Calculated properties

HfNiZn5 (P4/mmm)
functional: BLYP
electronic density of states near the Fermi level (within about 0.2 eV): 0.435 states/eV per atom

ordered Hf0.25Zr0.75O2 (C2/c)
functional: DFT (PBEsol)
m_e*: 0.80 m_e

Al2LiNaO4 (Pc)
functional: HSE06@PBE
calculated band gap: 5.74 eV

NbS8V3 (C2/m)
functional: DFT (PBEsol)
theoretical density: 4.235 g cm⁻³
avg. NN distance r_NN: 2.330 angstrom
a-axis length: 10.37 angstrom
lattice constant b: 6.380 angstrom
c: 5.955 angstrom
angle between the a and c axes of the conventional cell: 90.16 °

Co5FeMnPt (Pmmm), uniaxial strain ε = -1.2% along [001]
functional: DFT (PBEsol)
volume per atom: 11.2 A^3/atom

α-zinc phosphide, +0.8% (001) biaxial strain
functional: PET-OMAD-S (machine-learned potential)
volume per atom: 18.0 A^3/atom
observed: unstrained Zn3P2 (P42/nmc): volume = 18.59 Å³/atom (diffraction)

scandium aluminate (C2/m), in the GaAlO3 lattice
functional: DFT (PBE)
remark: doubtful
m_h* (harmonic average over directions): 3.158 m_e

Ge3S2Se4 (P-3m1)
functional: SCAN
electronic density of states near the Fermi level (within about 0.2 eV): 0.146 states/eV per atom

BiSb3Se3Te3, 2D sheet, uniaxially strained in-plane by +3%, normal to a shortest lattice vector
functional: DFT-LDA
remark: doubtful
VBM depth below vacuum: 5.73 eV

SeSnTe, 2D sheet, under an in-plane biaxial strain of +1.2%
functional: DFT (PBEsol)
remark: without LO-TO splitting
maximum zone-center phonon frequency (no LO-TO splitting): 213 cm⁻¹

Ga2AlAs3 (Cm), -0.5% uniaxial strain along [100]
functional: DFT (PBE)
a-axis length: 21.03 angstrom
lattice constant b: 4.082 angstrom
c: 7.043 angstrom
theoretical density: 4.551 g cm⁻³
avg. NN distance r_NN: 2.485 angstrom
shortest As–X distance (X in the first shell): 2.477 angstrom

MnBiSbTe4, sheet, +2.4% biaxial strain in its plane
functional: PBE+U
VBM depth below vacuum: 4.91 eV

WMoN2 (P-3m1)
functional: SevenNet-l3i5 (machine-learned potential)
volume per atom: 10.3 A^3/atom

potassium manganese trifluoride (P4/mmm)
functional: r2SCAN meta-GGA
remark: doubtful
a-axis length: 4.185 angstrom
c: 4.179 angstrom

Cl6HfPb (Pmma)
functional: rVV10
remark: doubtful
electronic density of states near the Fermi level (within about 0.4 eV): 0.298 states/eV per atom

TiGeO4 (Cmmm), at 2.5 GPa
functional: CHGNet 0.3.0 (machine-learned potential)
volume per atom: 10.1 A^3/atom

cubic boron arsenide (F-43m), -2.4% biaxial strain in (001), no Poisson relaxation
functional: RPBE
calculated band gap: 1.24 eV
observed: unstrained BAs (cubic, F-43m): band gap = 1.81 eV

face-centered cubic iridium
functional: PET-MAD-S 1.6 (machine-learned potential)
arithmetic mean of the Voigt and Reuss shear moduli: 181.9 GPa
E_Hill: 446.6 GPa
C11: 474.1 GPa
C12: 173.1 GPa
C44: 206.3 GPa
Poisson's ratio ν_H in the Hill approximation: 0.228
observed: shear modulus = 210 GPa (fcc, 293 K), Young's modulus = 527 GPa (dynamic), C11 = 600 GPa (single crystal, 294 K), C12 = 242 GPa (fcc, 298 K), C44 = 256 GPa (single crystal, 300 K), Poisson's ratio = 0.26 (fcc, 298 K, annealed)

ordered CdSe0.375Te0.625 (Pm), uniaxial strain ε = -3.6% along [010]
functional: r2SCAN meta-GGA
volume per atom: 32.4 A^3/atom

Pt4SiGe3 (Pm)
functional: PET-OMat-S (machine-learned potential)
heat of formation: -0.51 eV atom⁻¹

AgFeP (P-62m)
functional: DFT-LDA
electronic density of states near the Fermi level (within about 0.2 eV): 0.987 states/eV per atom
spin polarization around the Fermi energy: -45.59 %
max. atomic spin moment m_s: 2.557 Bohr magnetons

AgFeO2 (Cmcm), +1% uniaxial strain along [100]
functional: vdW-DF-C09
net spin moment: 0.00 Bohr magnetons per atom

Mo2N4WZr (P2/m), -2% (010) biaxial strain
functional: DFT (PBE)
volume per atom: 10.4 A^3/atom

AlB3N4 (Pmm2), at 1 GPa
functional: DFT-LDA
m_h* (harmonic average over directions): 1.156 m_e